First-principles data

With MVS, we obtain for AgPd3 (Pm-3m) a theoretical band gap of 0.00 eV.
With DFT-HSE06, we obtain for CuGaOS (R-3m) (with the lattice vectors of ScCuOS) a theoretical band gap of 0.00 eV.
In experiments on O4VY (I41/amd), the band gap is 3.8 eV. Calculations on zircon-type O4VY with HLE17 yield a theoretical band gap of 2.97 eV.
Calculations on CoGeMn2 (F-43m) ((001) in-plane biaxial strain of -3%, no out-of-plane cell relaxation) with PBEsol+DMFT yield a theoretical band gap of 0.00 eV.
With r²SCAN0, we obtain for α-hexacelsian (Al2BaO8Si2) a theoretical band gap of 7.78 eV.
Experiment gives unstrained Ba2FInO3 (P4/nmm) a band gap of 4.28 eV (powder, diffuse reflectance). Calculations on Ba2FInO3 (P4/nmm) ((001) in-plane biaxial strain of +2%, no out-of-plane cell relaxation) with evGW@r²SCAN yield a theoretical band gap of 4.00 eV.
With WC, we obtain for ordered Rb0.5K0.5CaAs (P4mm) a theoretical band gap of 1.24 eV.
With DFT-HSE06, we obtain for In4GeSb2Se (I-42m) a theoretical band gap of 0.23 eV.